Simulation summary

CsBiGeS4 (No. 14) was studied in revPBE, where its lattice constant a equals 6.911 Å, its lattice constant b equals 7.415 Å, its lattice constant c equals 20.083 Å and its cell angle β equals 111.78 degrees.

In experiments on HgIn2Te4 (I-42m), a = 6.186, c = 12.37 Å (defect stannite). defect stannite HgIn2Te4 was studied in B3LYP, where its lattice constant a equals 6.407 Å and its lattice constant c equals 13.224 Å.

In experiments on Hf3Si2 (P4/mbm), a = 7 Å (U3Si2 type). Within r2SCAN0, Hf3Si2 (No. 127) is found to have a lattice constant a of 6.992 Å and a lattice constant c of 3.669 Å.

Experiment gives Cs2SO4 (Pnma) a = 8.239, b = 6.256, c = 10.937 Å (diffraction, on the paper's own axes). Cs2SO4 (No. 62) was studied in r2SCAN+D3, where its lattice constant a equals 8.205 Å, its lattice constant b equals 6.224 Å and its lattice constant c equals 10.891 Å.

When SrTiO3 (Pm-3m) is measured, a = 3.897 Å (cubic perovskite). cubic SrTiO3 was studied in B3LYP, where its lattice constant a equals 3.928 Å.

As measured, FeCr2O4 (Fd-3m) has a = 8.376 Å (powder, lattice parameter determination at room temperature). spinel FeCr2O4 was studied in MS2, where its lattice constant a equals 8.351 Å.

Measurements on ZrCl4 (P2/c) find a = 6.361, b = 7.407, c = 6.256 Å (X-ray diffraction, on the paper's own axes). ZrCl4 (No. 13) was studied in r2SCAN0, where its lattice constant a equals 6.520 Å, its lattice constant b equals 7.613 Å, its lattice constant c equals 6.274 Å and its cell angle β equals 108.29 degrees.

As measured, ErAu2 (I4/mmm) has a = 3.665, c = 8.932 Å (CaC2 type). ErAu2 (No. 139) was studied in revPBE+D3, where its lattice constant a equals 3.638 Å and its lattice constant c equals 8.914 Å.

As measured, Sn4As3 (R-3m) has a = 4.087, c = 36.045 Å (X-ray diffraction). Within r2SCAN+rVV10, Sn4As3 (No. 166) is found to have a lattice constant a of 4.092 Å and a lattice constant c of 36.103 Å.

In experiments on ScPd (Pm-3m), a = 3.282 Å (CsCl type). ScPd (No. 221) was studied in HSE06+D3, where its lattice constant a equals 3.240 Å.

Experimentally, HfMo2 (Fd-3m) has a = 7.545 Å (diffraction). C15 HfMo2 was studied in HSE06, where its lattice constant a equals 7.527 Å.

Experiment gives CsPbBr3 (Pnma) a = 8.244, b = 11.735, c = 8.198 Å (293 K, diffraction, on the paper's own axes). orthorhombic CsPbBr3 was studied in r2SCAN+D4, where its lattice constant a equals 8.436 Å, its lattice constant b equals 11.762 Å and its lattice constant c equals 8.049 Å.

Within PBE0, K2Sn2S5 (No. 15) is found to have a lattice constant a of 11.172 Å, a lattice constant b of 7.948 Å, a lattice constant c of 11.598 Å and a cell angle β of 108.37 degrees.

Experiment gives IrSn2 (Fm-3m) a = 6.338 Å (fluorite type). Within rev-vdW-DF2, IrSn2 (No. 225) is found to have a lattice constant a of 6.402 Å.

In experiments on Cr5Ge3 (I4/mcm), a = 9.413, c = 4.78 Å (Cr5Si3 type). Cr5Ge3 (I4/mcm) was studied in HSE06, where its lattice constant a equals 10.042 Å and its lattice constant c equals 5.007 Å.

In experiments on SnO (P4/nmm), a = 3.79, c = 4.83 Å (romarchite). Within HSE06+D3, romarchite (SnO) is found to have a lattice constant a of 3.757 Å and a lattice constant c of 4.658 Å.